DFT results

Within HSE06, intrinsic part, bands filled at 300 K, trigonal PtBi6Te2 (platinum bismuth telluride) (P-3m1) is found to have a spin Hall conductivity in HSE06 of 541 ħ/e S/cm and a spin Hall conductivity in HSE06 with the spin along its own flow of 151 ħ/e S/cm. monoclinic Cu2Se (cuprous selenide) (P2_1/c) (wavelength: 980, thickness: 1500, diameter: 20, bias: 2, gap: HSE06, bands: hse06) was studied in AMSET (on HSE06's bands), where its mobility of electrons in the photodiode equals 106.9 cm²/(V s) and its mobility of holes in the photodiode equals 121.6 cm²/(V s). The (101) surface of SmReCo (Imma) was studied in r²SCAN, where its surface energy equals 1.54 J/m2. rhombohedral CoGa(BO3)2 (R-3) was studied in r2SCAN+U, where its bulk modulus equals 227 GPa. CuBO2 (I-42d) was studied in HSE, where its calculated least direct gap equals 3.09 eV, its density equals 5.50 g/cm³ and its energy above competing phases equals 218 meV/atom. ScSe2 (C2/m) was studied in Boltzmann equation in r2SCAN, where its share of the lattice thermal conductivity that is tunnelling between modes at 300 K by the Boltzmann equation in r2SCAN equals 2.00 %, its ratio of the best direction's lattice thermal conductivity to the worst's at 300 K by the Boltzmann equation in r2SCAN equals 2.73, its lattice thermal conductivity in its worst direction at 300 K by the Boltzmann equation in r2SCAN equals 2.80 W/(m K), its mean width of the phonons, as a share of their frequency, at 300 K by the Boltzmann equation in r2SCAN equals 1.50 % and its mean lattice thermal conductivity at 300 K by the Boltzmann equation in r2SCAN equals 5.76 W/(m K). Within r2SCAN+rVV10, tetragonal Cs2RbBaBi4O12 (P4/mmm) is found to have an energy of formation of -1.49 eV/atom. BaGe2TeSe4 (I4122) was studied in r2SCAN+rVV10, where its energy of formation equals -0.79 eV/atom. In experiments on LiInS2 (orthorhombic wurtzite-type (beta-NaFeO2 type), Pna21), the band gap is 3.72 eV (single crystal, 80 K, optical absorption edge). Within HSE, tetragonal LiInS2 (lithium indium sulfide) (I4_1/amd) is found to have a calculated band gap of 1.86 eV. orthorhombic Li2ZnAl2(CN2)5 (C222_1) was studied in B3LYP, where its volume equals 10.3 Å³/atom. tetragonal Sr2La3B24H4 (I4/mmm) was studied in r²SCAN, where its calculated band gap equals 0.00 eV. hexagonal AlB2 (aluminum diboride) (P6/mmm) was studied in GGA-PBEsol, where its volume equals 8.5 Å³/atom. Within phonons alone in r2SCAN, at 300 K, tetragonal Ni7Be4Zn2Si (nickel beryllium zinc silicide) (P4/mmm) is found to have a mean free path of electrons at 300 K in r2SCAN of 17.8 nm. Within r²SCAN, tetragonal Ra2AuO4 (radium gold oxide) (I4/mmm) is found to have a volume of 17.4 Å³/atom. rhombohedral SrHf3Pt3CuSn3Sb (R3m) (temperature: 300) was studied in Boltzmann equation in PET-MAD, on a structure that the potential relaxed and DFT didn't, where its share of the lattice thermal conductivity that is tunnelling between modes at 300 K by the Boltzmann equation in a learned potential equals 2.08 %, its share of the heat-carrying phonons' scattering that is by four-phonon collisions at 300 K by the Boltzmann equation in a learned potential equals 4.5 %, its free path beyond which half of the heat is carried at 300 K by the Boltzmann equation in a learned potential equals 28.2 nm, its lattice thermal conductivity along a at 300 K by the Boltzmann equation in a learned potential equals 6.06 W/(m K), its lattice thermal conductivity along b at 300 K by the Boltzmann equation in a learned potential equals 6.06 W/(m K) and its lattice thermal conductivity along c at 300 K by the Boltzmann equation in a learned potential equals 1.74 W/(m K). Within r2SCAN+rVV10, tetragonal K3(O2)Br (P4/mmm) is found to have a shear modulus of 14 GPa and a Young's modulus of 36 GPa.